Crystal, Space group, Case, Theory, Remark, Result, expt.
LuSiGeNbO8, I-4m2, at 8 GPa, PBE, -, dilatation ΔV/V -3.785 %, -
AlBNP, P3m1, on the lattice of AlBNAs, PBEsol, -, theoretical smallest direct gap 0.964 eV, -
tetragonal VTiC2, "P4/mmm, No. 123", -, LDA, -, atomic volume 9.1 Å³/atom, -
cubic LiAgS, "F-43m, No. 216", -, LDA, -, elastic stiffness c44 25.57 GPa; ν_VRH 0.345; polycrystalline longitudinal elastic wave velocity vl 4.526 km/s; isotropic aggregate VS 2.202 km/s; Debye temperature (elastic) 289.7 K, -
orthorhombic HfCrGa4, "Pmmm, No. 47", -, PET-OMat-S (machine-learned potential), -, softest optical mode frequency at q = 0 (negative if unstable) 40.61 1/cm, -
tetragonal KLaTi2O6, "P4/mmm, No. 123", -, SevenNet-0 (machine-learned potential), -, E − E(Amm2 ordering) 24.13 meV per atom, -
Bi2RuFeO6, C2/m, at 3 GPa, PBEsol, -, magnetic moment 0.43 μ_B/atom, -
trigonal AgInAu2Sn, "P3m1, No. 156", at 6 GPa, LDA, -, density of electronic states g(E) within roughly 0.2 eV on either side of the Fermi level 0.323 states/eV per atom, -
tetragonal ordered Hf0.5Zr0.5O2, "I-4m2, No. 119", -, r²SCAN, -, atomic volume 14.2 Å³/atom, -
alpha-PbO2-type silicon(IV) oxide, -, -, HSEsol, -, theoretical smallest direct gap 7.678 eV, "SiO2 (P42/mnm): optical gap = 8.75 eV (single crystal, 290 K, optical absorption threshold)"
W2MoHfS8, P3m1, -, GFN1-xTB (tight binding), doubtful: it relaxed to a cell whose proportions differ from the given one's by over 8%, theoretical smallest direct gap 0.596 eV, -
B6P, R-3m, at 4.5 GPa, PBE, -, softest optical mode frequency at q = 0 (negative if unstable) 329.4 1/cm; average electronic part of the relative permittivity 7.528; directionally averaged long-wavelength refractive index 2.744; refractive index difference ne − no -0.002, "B6P (R-3m) at ambient pressure: refractive index = 2.8 (at 589 nm, in the basal plane, 300 K)"
trigonal ordered Cd0.5Zn0.5Te, "P3m1, No. 156", -2.4% biaxial strain in the (0001) plane, PBEsol+U, -, theoretical smallest direct gap 0.842 eV, -
tetragonal scandium orthoniobate, "P-4m2, No. 115", at 10 GPa, PBEsol, -, atomic volume 9.9 Å³/atom, -
AlB3N4, Imm2, -, LDA, -, atomic volume 10.0 Å³/atom, -
WTaSe2Te2, P-6m2, +1.6% uniaxial strain along [1-100], rev-vdW-DF2, -, mean transverse strain ε_trans -0.344 %, -